Computed values

crystal & symmetry & system & method & remark & result & experimental value \\
\hline
rock-salt InN & Fm-3m & -0.75% biaxial strain in the (001) plane & GFN1-xTB (tight binding) & without LO-TO splitting & highest zone-center phonon 271 cm-1 & InN (F-43m): highest zone-centre phonon 457 cm⁻¹ (film, Raman scattering) \\
BaCl2 & Pnma & - & PBEsol & - & static dielectric constant 10.4 & static permittivity 9.81 (298 K) \\
MnFe3 & Pm-3m & - & r2SCAN & - & formation energy 0.13 eV/atom & - \\
Co1 Si2 & Cmce, #64 & - & PBEsol & - & density of states within about 0.4 eV of the Fermi level 0.292 states/eV per atom & - \\
BaAg2TiSe4 & I222 & -3% biaxial strain in the (010) plane & HSE06 & - & computed smallest direct gap 0.789 eV & - \\
C15 ScAl2 & Fd-3m, #227 & - & PBEsol & - & volume 17.8 Å³/atom & - \\
Mo1 S2 Se2 W1 & P-6m2, #187 & (0001) in-plane biaxial strain of +1% & PBE+D3(BJ) & - & strain normal to the (0001) plane -0.352 % & - \\
La1 O6 Sc2 Y1 & P3m1, #156 & - & GW (G0W0 from PBE) & - & computed smallest direct gap 5.414 eV & - \\